Calculated properties

* Heusler Fe2TiSn (space group Fm-3m): r²SCAN+rVV10 average volume per atom 13.6 Å³ per atom [experiment: volume 14.01 Å³/atom (diffraction)]
* Cu$_2$Sr$_4$O$_7$ (space group #12): r²SCAN+U G 31 GPa, elastic modulus 84 GPa
* Sc$_3$PbTe$_6$(001) surface (space group #12): DFT-PBEsol specific surface energy 0.20 J/m2
* TlScSe2 (space group R-3m), temperature: 300, bands: hse06, carriers: electrons, doping: 19: AMSET without the carriers' screening of phonons (r²SCAN's bands fitted to HSE06's, with spin-orbit coupling) Seebeck coefficient calculated with AMSET at 300 K and an electron concentration of 10¹⁹ cm⁻³ -371 uV/K, maximum n-type power factor at 300 K (AMSET) 10.1 μW/(cm K²), peak n-type thermoelectric power factor S²σ at 300 K along the most favorable axis, from AMSET 11.2 μW/(cm K²), ratio of the maximum n-type power factor along the best axis to the worst-axis power factor at the same carrier concentration (AMSET, 300 K) 1.6, peak n-type ZT at 300 K with an assumed lattice thermal conductivity 0.22
* LiNa$_5$B$_6$O$_{12}$(20$\bar{3}$) surface (space group #5): DFT (r2SCAN) specific surface energy 0.36 J/m2
* AlDySrO$_4$ (space group #107): DFT (r2SCAN) formation enthalpy -3.47 eV atom⁻¹
* alpha-NaVO3 (space group C2/c), (110) surface, another cut: DFT (r2SCAN) specific surface energy 0.40 J/m2
* Rh5Ir3O12 (space group R3): DFT (r2SCAN) average volume per atom 10.7 Å³ per atom
* ErCsO$_2$ (space group #122): DFT (r2SCAN) formation enthalpy -2.88 eV atom⁻¹
* Ag$_3$FeMn$_2$ (space group #129): DFT (r2SCAN) maximum local magnetic moment 3.77 μB, spontaneous magnetization 0.00 T, absolute value of the spin polarization at E$_F$ 0.00 %, energy advantage of parallel spin alignment over the best alternative arrangement -72 meV per magnetic atom
* HgTe$_6$ (space group #5), temperature: 300, carriers: electrons, doping: 19: AMSET, without screening, in r²SCAN with spin-orbit coupling n-type carrier mobility at 300 K computed with AMSET 82 cm²/(V s), Seebeck coefficient calculated with AMSET at 300 K and an electron concentration of 10¹⁹ cm⁻³ -343 uV/K, maximum n-type power factor at 300 K (AMSET) 38.8 μW/(cm K²)
* NaLiC12 (space group Pmmm), spin-orbit: if heavy: isotropic Eliashberg theory in r²SCAN isotropic Eliashberg T$_c$ (r2SCAN, SOC-corrected where applicable) 1.7 K
* LaCa$_2$Na$_5$N$_2$ (space group #8): vdW-DF-cx density ρ 2.08 g/cm3, energy relative to competing phases 12 meV/atom, N(E$_F$) 0.33 per eV per atom
* WAuCuTe$_4$ (space group #23): hybrid DFT (HSE06) calculated energy gap 1.07 eV
* AlB2-type hafnium diboride: DFT (r2SCAN) formation enthalpy -1.09 eV atom⁻¹ [experiment: formation enthalpy -319.6 kJ/mol (298 K, vapour pressure)]
* palladinite (palladium oxide): Meep, on r²SCAN ER of the wire-grid polarizer (WGP) at 193 nm 31.8 dB, WGP transmittance at 193 nm 27 %
* TiSi$_3$C$_4$ (space group #156): hybrid DFT (HSE06) average volume per atom 10.5 Å³ per atom
* ZnMg$_2$As$_2$(100) surface (space group #43): r²SCAN+rVV10 specific surface energy 0.64 J/m2
* Sc4C3 (space group I-43d): DFT (r2SCAN) magnetic moment per atom 0.00 Bohr magnetons per atom
* Co3Ni (space group Pm-3m), (211) surface: DFT (r2SCAN) electron work function 4.60 eV
* Pm$_2$GeO$_5$ (space group #14): hybrid DFT (HSE06) (remark: 4f levels left out) calculated energy gap 5.67 eV
* BaTa2O6 (space group Fm-3m): DFT (r2SCAN) density ρ 7.78 g/cm3, energy relative to competing phases 76 meV/atom, atomisation energy per atom 7.10 eV atom⁻¹ [experiment: BaTa2O6 (hexagonal, P6/mmm): density 7.65 g/cm³ (experimental density)]
* InLiSb$_4$ (space group #62): DFT (r2SCAN) G 12 GPa, elastic modulus 30 GPa
* HfCaSb (space group #129): DFT (r2SCAN) average volume per atom 26.1 Å³ per atom